{"compound": "BiPTa2O4S4", "space_group": "Cm", "system": "sheet, 2 layers", "method": "rev-vdW-DF2", "remark": "doubtful", "electron affinity [eV]": 4.23}
{"compound": "Ge3SSeTe", "space_group": "P3m1", "system": "(11-20) slab, 9.9 Å film", "method": "MACE-MPA-0 (machine-learned potential)", "surface energy γ [J/m²]": 0.19}
{"compound": "hcp Au", "system": "(0001) slab, 21.9 Å film", "measured": "Au (Fm-3m): mean surface energy 1.4 J/m² (solid-vapor)", "method": "PBE", "remark": "doubtful", "surface energy γ [J/m²]": 0.62}
{"compound": "cubic SnTe", "system": "(001) slab, 9.4 Å film", "method": "PET-OMat-S (machine-learned potential)", "surface energy γ [J/m²]": 0.17}
{"compound": "SnTi2Ba3O9", "space_group": "Cmmm", "method": "PBE", "a [Å]": 5.761, "b [Å]": 17.28, "unit-cell edge length c [Å]": 4.088, "D_calc [g/cc]": 6.287, "⟨dNN⟩ [Å]": 2.174, "average bond length from Ti to its 6 closest atoms [Å]": 2.018}
{"compound": "NbZr2N3", "space_group": "P-3m1", "method": "PET-OMat-S (machine-learned potential)", "cell volume per atom [Å^3/atom]": 11.7}
{"compound": "FeTaO4", "space_group": "C2/m", "method": "PBE", "total magnetic moment per atom [μ_B/atom]": 0.83}
{"compound": "Ti6ZrHfO16", "space_group": "Pmmm", "method": "PBEsol", "calculated E_gap [eV]": 1.99}
{"compound": "W2Te3S", "system": "2D form", "method": "PBE", "remark": "doubtful: it includes the strain energy of another functional's geometry", "ΔEf [eV atom⁻¹]": -0.21}
{"compound": "EuS", "space_group": "Fm-3m", "measured": "volume 26.58 Å³/atom (diffraction)", "method": "MACE-MPA-0 (machine-learned potential)", "cell volume per atom [Å^3/atom]": 25.1}
{"compound": "Cu2NiCoMn4Sb4", "space_group": "I-42m", "method": "PBE", "calculated E_gap [eV]": 0.00}
{"compound": "Cu2TiZr", "space_group": "P4/mmm", "system": "(110) slab, 8.9 Å film", "method": "PBE", "calculated E_gap [eV]": 0.00}
{"compound": "HfZrSe4", "system": "sheet", "method": "PBEsol", "a [Å]": 3.729, "b [Å]": 6.445, "thickness between the outermost atoms [Å]": 3.156}
{"compound": "CuYAs2", "space_group": "P4/nmm", "method": "r2SCAN", "DOS near EF (about ±0.2 eV) [states/eV per atom]": 0.228}
{"compound": "antifluorite Ir2P", "system": "(111) slab, 6.5 Å film", "method": "RPBE", "electron work function [eV]": 4.22}
{"compound": "Sb4SSeTe4", "space_group": "Pm", "method": "PBE+D3", "calculated E_gap [eV]": 0.33}